Calculated properties

According to GW (G0W0 from PBEsol), Zn₂MgO₃ in I-4m2 has a calculated minimum direct band gap of 2.990 eV. In experiments on Zn2MgO3 (alloy, P63mc), the band gap is 3.99 eV (film, optical transmission).

At the DD-RSH-CAM+SOC level, C₆H₁₄N₂Te₁₀ in P-1 shows a calculated minimum direct band gap of 1.833 eV.

According to rVV10, C₁₈H₁₂N₄ in P-1 (pressure: 2 GPa) has a calculated minimum direct band gap of 1.234 eV.

At the HSE06+D3 level, Ga₄In₂Te₅Se in Cm (+1.5% equibiaxial strain in (010)) shows a calculated minimum direct band gap of 1.595 eV, a strain-induced change in total energy of 1.508 meV/atom and a direction-averaged in-plane stress σip (positive for tension) of 0.528 GPa.

According to HSE06+D3, C₁₄H₁₂N₂O₄ in P-1 (-0.8% equibiaxial strain in (001)) has a calculated minimum direct band gap of 4.196 eV, a strain-induced change in total energy of 0.112 meV/atom and a direction-averaged in-plane stress σip (positive for tension) of -0.097 GPa.

According to r²SCAN+D3(BJ), Pt₂ZrS₃Se₃ in P3m1 has a calculated minimum direct band gap of 1.028 eV.

According to PBEsol, Cd2Hg3ZnTe6 in Cm (at 4 GPa) (remark: doubtful: the gap is so narrow that the bands may be crossed or inverted) has a calculated minimum direct band gap of 0.111 eV.

At the HSE06 level, ordered SrSn₀.₅Ge₀.₅P₂ in I-4 shows a calculated minimum direct band gap of 1.976 eV and a hole effective mass mh* harmonically averaged over directions of 0.353 m_0.

At the HSE06 level, GaInSrO₄ in Imma (lattice parameters set to BaInGaO₄ values) shows a calculated minimum direct band gap of 3.048 eV.

At the OFR2 level, ordered PtS₁.₅Te₀.₅ in P-1 shows a calculated minimum direct band gap of 0.396 eV.

According to r²SCANh, ordered RuSi₀.₇₅Ge₀.₂₅ in R3 (ε_[1-100] = -2.4%, uniaxial) (remark: doubtful) has a calculated minimum direct band gap of 0.703 eV.

According to GLLB-SC, zirconium dioxide in P4₂/nmc (+1.5% shear deformation between [001] and [110]) has a calculated minimum direct band gap of 7.324 eV. In the lab, ZrO2 (tetragonal, P42/nmc) shows a smallest direct gap of 5.87 eV (film, nanostructure, 5 nm layers in Al2O3 nanolaminate, Al2O3 absorption subtracted, optical transmission and reflection).

According to mBEEF, Ca₈Te₃SeCl₈ in C2/m has a calculated minimum direct band gap of 2.404 eV.

At the GW (G0W0 from HSE06) level, PN2Cl5 in P1 (at 1.5 GPa) shows a calculated minimum direct band gap of 6.708 eV.

According to evGW0@r²SCAN, C₄H₅NO₃ in P2₁2₁2₁ (pressure: 4 GPa) has a calculated minimum direct band gap of 7.474 eV.

At the HSE06 level, Ag₅LaSe₄ in C2/m (+1.6% equibiaxial strain in (100), other strain components zero) shows a calculated minimum direct band gap of 0.597 eV.

At the HSE06 level, SrCaLa2Ag2Se6 in Pm shows a calculated minimum direct band gap of 2.032 eV.

At the PBE0 level, ordered Y₂Ga₀.₅Sc₀.₅N₃ in C2/m shows a calculated minimum direct band gap of 3.009 eV.

At the HSE06 level, ordered Sn₀.₇₅Ge₀.₂₅O₂ in Immm (-1.6% equibiaxial strain in (001)) shows a calculated minimum direct band gap of 3.355 eV, a median photon energy of the optical transitions of 11.98 eV, a strain-induced change in total energy of 11.98 meV/atom and a direction-averaged in-plane stress σip (positive for tension) of -10.55 GPa.

According to DD-r²SCANH, C₆H₁₀F₆N₂Si in P2/c has a calculated minimum direct band gap of 7.820 eV.

According to HSE06, HgSe in I-43m (remark: doubtful) has a calculated minimum direct band gap of 0.415 eV. Measurements on HgSe (F-43m) find a band gap of 0.0 eV (zero-gap material).

According to rev-vdW-DF2, ScHSSe in Cmc21 (+3% biaxial strain in the (010) plane, other dimensions held) has a calculated minimum direct band gap of 1.376 eV.

According to r2SCAN, Lu₂Ge₂O₅ in P-3m1 has a calculated minimum direct band gap of 1.012 eV.

According to HSE06+D3, CClN in P4/nmm has a calculated minimum direct band gap of 7.577 eV.